DFT results

[DFT-r2SCAN] cubic CdTm in Pm-3m: net moment = 0.8 μB per atom
[revPBE] K2RuCl3Br3 in R3m, +3% biaxial strain in the (0001) plane: net moment = 0.2 μB per atom
[HSEsol] orthorhombic ordered Ba0.5Ca0.5RuO3 in Imm2: net moment = 0.4 μB per atom
[DFT-PBE] LaNi9Si4 in I4/mcm: net moment = 0.0 μB per atom
[WC] cubic VSe in Fm-3m (remark: not the ground state): net moment = 1.4 μB per atom
[DFT-PBEsol] Pb2FeNbO6 in P4/mmm, +3% shear strain between [001] and [100]: net moment = 0.3 μB per atom
[DFT-HSE06] Li2CoCl4 in Cmmm: net moment = 0.4 μB per atom [experimental value: saturation moment per atom 0.34 μB (powder, in a saturating field, 2.5 K, SQUID magnetisation at 70 kOe)]
[DFT-HSE06] CdCl2-type CoCl2: net moment = 1.0 μB per atom
[DFT-PBEsol] NbCo2Pt in P4/mmm, +1% uniaxial strain along [110]: net moment = 0.2 μB per atom
[r2SCAN+rVV10] orthorhombic FeLi2Cl4 in Cmmm: net moment = 0.6 μB per atom
[DFT-PBEsol] orthorhombic CrNbTaC3 in Imm2: net moment = 0.3 μB per atom
[DFT-PBE] tetragonal Ag3Co3Fe2 in P4mm, -0.75% uniaxial strain along [001]: net moment = 1.3 μB per atom
[rVV10] orthorhombic PdNi3 in Pmmn, spins ferromagnetic: net moment = 0.6 μB per atom [experimental value: Ni0.75Pd0.25 (alloy, Fm-3m): saturation moment per atom 0.59 μB]
[DFT-PBE] C15 ZrCo2 in Fd-3m (remark: doubtful): net moment = 0.1 μB per atom
[revPBE] gamma′-Ni3Al in Pm-3m: net moment = 0.1 μB per atom [experimental value: saturation moment per atom 0.0575 μB (L12)]
[DFT-PBE] tetragonal AlZnMn2 in P4/mmm, +1.5% shear strain between [110] and [001]: net moment = 1.3 μB per atom
[DFT-PBEsol] C14 Laves phase Fe2Ti in P6_3/mmc, +2% biaxial strain in the (11-20) plane: net moment = 0.4 μB per atom
[PBEsol+U] VS2, 2D form: net moment = 0.3 μB per atom
[PBE+U] rhombohedral VErC2 in R-3m: net moment = 0.7 μB per atom
[DFT-r2SCAN] cubic NiCoFe2 in Fm-3m: net moment = 2.2 μB per atom
[DFT-PBE] tetragonal Co4Nb9Si in I4/mcm: net moment = 0.0 μB per atom
[DFT-PBE] WCrPb2Te6, 2D form: net moment = 0.2 μB per atom
[DFT-PBE] rhombohedral CrLiSSe in R3m: net moment = 0.8 μB per atom
[DFT-PBEsol] In2NiS4 thiospinel, -2.25% uniaxial strain along [111], other dimensions held: net moment = 0.1 μB per atom
[DFT-PBEsol] rhombohedral Fe2BiTiO6 in R3, -0.75% uniaxial strain along [0001] (remark: not the ground state): net moment = 0.9 μB per atom
[DFT-r2SCAN] YCuCr3O8 in P3m1: net moment = 0.6 μB per atom
[DFT-r2SCAN] rhombohedral PdFe in R-3m, at 1.5 GPa: net moment = 1.6 μB per atom [experimental value: PdFe (alloy, Fm-3m) at ambient pressure: saturation moment per atom 1.685 μB (magnetic induction)]
[DFT-PBEsol] Hf2CoPt3Si4 in C222: net moment = 0.1 μB per atom
[DFT-PBEsol] tetragonal RuZr2Sr3O9 in P4/mmm: net moment = 0.1 μB per atom
[HSEsol] hexagonal Bi2Mn2Ba2O in P6_3/mmc (remark: not the ground state): net moment = 1.4 μB per atom
[DFT-PBE] monoclinic CoFe7 in C2/m, +3% uniaxial strain along [001]: net moment = 2.3 μB per atom
[DFT-HSE06] orthorhombic CoCs2Se2 in Ibam (remark: not the ground state): net moment = 0.6 μB per atom